DFT results

At the HISS+SOC level, the (100) surface of La4RuIr in Cmmm (18.8 Å film) shows a work function of 2.62 eV. According to HSEsol, the (11-20) surface of Hf2AlC MAX phase in P63/mmc (8.1 Å film) has a computed Eg of 0.00 eV. According to r2SCAN meta-GGA, potassium dihydrogen phosphate in Fdd2 has a computed largest spacing between adjacent energy levels near the Fermi level of 6.274 eV and a computed E_LUMO − E_HOMO of 6.274 eV. In the lab, KH2PO4 (tetragonal paraelectric, I-42d) shows a band gap of 7.6 eV. According to r2SCAN meta-GGA, sulfur at the arsenic position (S_As) (site 3 of 3) in In8P4As3Sb in P3m1 (1 in every 9 substituted) has a lattice parameter a of 4.288 Å, a length of lattice vector c of 28.06 Å, an average distance from the dopant site to its 4 nearest neighbors of 2.662 Å and a change in cell volume per atom of 0.142 %. At the SOGGA level, neutral antisite scandium on the gold sublattice (Sc_Au) (4-fold site) in SrMg2ScAu4 in R-3m (supercell size: 32 atoms, reference: pure elements) shows a defect formation energy of 1.78 eV. According to DFT (PBEsol), Hf2Fe2Ir4Co3NiGa4 in Fmm2 has an average volume per atom of 13.4 Å^3/atom. At the DFT (PBEsol) level, the (101) surface of Fe4CoAl in P4/mmm (10.7 Å film) shows a N(E) within ~0.2 eV of EF of 0.875 states/eV per atom, a spin polarisation in the vicinity of the Fermi level of -33.75 % and a largest local magnetic moment (spin contribution) of 2.897 μ_B. According to r2SCAN meta-GGA, a (11-20) film of RbNaTlBi (about 11 Å thick (on the ordered crystal's own axes)) has an ionization potential of 3.00 eV.